{"compound": "VFe2Pt2", "space_group": "C2/m, No. 12", "system": "+2% uniaxial strain along [010]", "method": "PET-OMat-S (machine-learned potential)", "energy relative to the unstrained cell [meV/atom]": 1.485, "uniaxial stress, positive in tension [GPa]": 1.841}
{"compound": "C16H10CdN4O2", "space_group": "P-1, No. 2", "method": "rVV10", "bulk modulus [GPa]": 19}
{"compound": "SrNi2GaAl", "space_group": "I-4m2, No. 119", "method": "r²SCAN", "density [g/cm³]": 5.678, "mean distance to the nearest neighbour [Å]": 2.602, "lattice constant a [Å]": 4.109, "lattice constant c [Å]": 10.45, "mean distance from the Ni site to its 5 nearest neighbours [Å]": 2.472}
{"compound": "V2Pt3", "space_group": "Immm", "system": "-1.5% biaxial strain in the (100) plane", "method": "r²SCAN", "lattice constant a [Å]": 2.735, "lattice constant b [Å]": 3.768, "lattice constant c [Å]": 13.62, "density [g/cm³]": 16.26, "mean distance to the nearest neighbour [Å]": 2.642, "shortest distance from Pt to its first shell of neighbours [Å]": 2.638}
{"compound": "C10H6B2F4N4", "space_group": "C2/m, No. 12", "system": "at 4 GPa", "method": "MACE-MPA-0+D3(BJ) (machine-learned potential)", "lowest optical phonon at the zone centre (negative if imaginary) [cm⁻¹]": 20.14}
{"compound": "AgNiI4", "space_group": "C2", "method": "optB88-vdW", "largest spin moment on one atom [μB]": 1.210}
{"compound": "W3ZrS7Te", "space_group": "P3m1, No. 156", "system": "at 1 GPa", "method": "LDA", "remark": "doubtful: the average over energy may be far from the value at the Fermi level itself, and can even change the other way", "density of states within about 0.4 eV of the Fermi level [states/eV per atom]": 0.160}
{"compound": "Sb4SSeTe4", "system": "sheet, -2% uniaxial strain along a shortest lattice vector", "method": "r²SCAN", "transverse strain in the plane [%]": 0.941}
{"compound": "Cu5Pt3", "space_group": "P4/mmm", "method": "GGA-PBEsol", "volume [Å³/atom]": 13}
{"compound": "Sr2FeZnO6", "space_group": "Fm-3m, No. 225", "method": "SCAN", "density of states within about 0.2 eV of the Fermi level [states/eV per atom]": 0.415, "spin polarisation near the Fermi level [%]": -96.08, "largest spin moment on one atom [μB]": 2.386}
{"compound": "C7H7NO2S4", "space_group": "P21/c, No. 14", "method": "rVV10", "calculated smallest direct gap [eV]": 1.339}
{"compound": "Mn4FePd3", "space_group": "Pmmm, No. 47", "method": "SevenNet-l3i5 (machine-learned potential)", "remark": "without LO-TO splitting", "top optical phonon [cm-1]": 252}
{"compound": "InGaPAs", "space_group": "Cm", "system": "+3% uniaxial strain along [001]", "method": "r²SCAN", "longest distance from In to its first shell of neighbours [Å]": 2.636, "mean transverse strain [%]": -0.705}
{"compound": "W2Se3Te", "space_group": "P3m1, No. 156", "method": "HSE", "calculated band gap [eV]": 1.3}
{"compound": "Ag2MnGeSe4", "space_group": "I-42m, No. 121", "method": "LDA", "remark": "doubtful: it includes the strain energy of another functional's geometry", "energy of formation [eV/atom]": -0.1}
{"compound": "RbTaCl6", "space_group": "C2/m", "method": "sX-LDA", "calculated band gap [eV]": 3.1}
{"compound": "La2Au4Zn2AlGa", "space_group": "C222, No. 21", "method": "HSEsol", "volume [Å³/atom]": 21}
{"compound": "Ru2NiAl2", "space_group": "I4mm", "system": "-1.2% uniaxial strain along [001]", "method": "r²SCAN", "density of states within about 0.2 eV of the Fermi level [states/eV per atom]": 0.982, "energy relative to the unstrained cell [meV/atom]": 1.158, "uniaxial stress, positive in tension [GPa]": -2.252}
{"compound": "Ga4AlP5", "space_group": "R3m, No. 160", "system": "+0.8% biaxial strain in the (0001) plane", "method": "LDA", "hole mass (harmonic mean over directions) [m_e]": 0.235}
{"compound": "Zn2Cd6S7Se", "space_group": "P3m1, No. 156", "method": "r²SCAN", "median energy of the optical transitions [eV]": 6.178}
{"compound": "C22H24S2", "space_group": "P-1, No. 2", "system": "at 3 GPa", "method": "LDA", "remark": "doubtful", "hole mass (harmonic mean over directions) [m_e]": 1.943}
{"compound": "Pt2NiIrAl6", "space_group": "P3m1, No. 156", "method": "HSE", "calculated band gap [eV]": 0.0}
{"compound": "orthorhombic URe2", "system": "+1% biaxial strain in the (001) plane", "method": "r²SCAN", "calculated band gap [eV]": 0.0}
{"compound": "In3Se", "space_group": "Imm2", "method": "GGA-PBEsol", "remark": "doubtful: it relaxed to a cell whose proportions differ from the given one's by over 8%", "volume [Å³/atom]": 26}
{"compound": "Zn2GaBiO6", "space_group": "R3, No. 146", "method": "HSE", "calculated smallest direct gap [eV]": 1.975}
{"compound": "NiCl2 (nickel(II) chloride)", "space_group": "P21/c, No. 14", "method": "optPBE-vdW", "shear modulus (Hill average) [GPa]": 9.83, "Young's modulus (Hill average) [GPa]": 25.74, "Poisson's ratio (Hill average)": 0.309}
{"compound": "Ni (nickel)", "method": "MEAM (force field)", "volume [Å³/atom]": 11, "expt.": "volume 10.94 Å³/atom (293 K, diffraction)"}
{"compound": "SrMg2Ag", "space_group": "Cmcm, No. 63", "method": "BEEF-vdW", "volume [Å³/atom]": 28}
{"compound": "hcp Pt", "space_group": "P63/mmc", "method": "SCAN+rVV10", "remark": "doubtful", "mean Fermi velocity [10⁵ m/s]": 4.653}
{"compound": "MgZn2S3", "space_group": "I-4m2, No. 119", "method": "GGA-PBEsol", "energy of formation [eV/atom]": -1.0}
{"compound": "Ni4PtAl5", "space_group": "P4/mmm, No. 123", "method": "r²SCAN", "calculated band gap [eV]": 0.0}
{"compound": "Cd7ZnSeTe7", "space_group": "R3m, No. 160", "system": "+2% biaxial strain in the (0001) plane", "method": "SG4", "remark": "doubtful: the k-points may have missed a band edge, or a crossing of bands", "calculated band gap [eV]": 0.4}